Cd5ZnS5Se (space group No. 156), at 0.5 GPa
functional: PET-OMAD-S (machine-learned potential)
atomic volume: 24 A^3/atom

GaTe, free-standing 2D crystal
functional: optB88-vdW
electron affinity: 4.0 eV

alpha-GeSe (space group Pnma)
functional: rev-vdW-DF2
effective mass of electrons: 0.25 m₀

Pb3Sn2TiO9 (space group No. 6), -0.8% (001) biaxial strain
functional: MACE-MPA-0 (machine-learned potential)
atomic volume: 14 A^3/atom

cubic WO3, [110] axis strained by -3%, remaining dimensions unchanged
functional: MACE-MPA-0 (machine-learned potential)
min. optical phonon freq. at Γ (imag. as negative): -128.1 cm^-1

fcc Mo
functional: PBEsol+SOC
electronic density of states near the Fermi level (within about 0.2 eV): 1.232 states/eV per atom
Fermi velocity averaged over the Fermi surface: 5.468 10⁵ m/s

quartz (SiO2) (space group No. 154)
functional: SCAN
atomic volume: 13 A^3/atom
observed: volume = 12.56 Å³/atom (diffraction)

In3GaAsSb3 (space group Cm), +1.5% uniaxial strain along [100]
functional: DFT-PBEsol
atomic volume: 32 A^3/atom

Pd2AgAu (space group No. 225)
functional: DFT-PBE
atomic volume: 17 A^3/atom

GaAlN2O8 (space group No. 5)
functional: HSE06@PBE
theoretical energy gap: 6.2 eV

olivine-type LiMnAsO4, +1% uniaxial deformation along [001]
functional: DFT-r2SCAN
remark: not the ground state
magnetic moment: 0.7 μB/atom

AlMn (space group No. 123)
functional: DFT-r2SCAN
remark: not the ground state; doubtful: it relaxed to a cell whose proportions differ from the given one's by over 8%
electronic density of states near the Fermi level (within about 0.4 eV): 0.918 states/eV per atom
max. Γ phonon freq. (computed cell): 307.3 cm^-1
largest single-site spin moment (m_max): 3.329 μB
observed: AlMn (τ, P4/mmm): ordered moment = 1.94 μB (for Mn)

Ru4HfTiSi4 (space group No. 123)
functional: PET-OMat-S (machine-learned potential)
remark: without LO-TO splitting
highest Γ-point phonon frequency: 509 cm^-1

In2GaAlO6 (space group No. 146)
functional: DFT-PBE
theoretical energy gap: 2.1 eV

SrSbBr (space group No. 43), using the BaSbBr cell parameters
functional: AM05
remark: doubtful: the gap is so narrow that the bands may be crossed or inverted
theoretical energy gap: 0.1 eV

TiNb3Mo2C3 (space group No. 156)
functional: DFT-r2SCAN
electronic density of states near the Fermi level (within about 0.2 eV): 0.503 states/eV per atom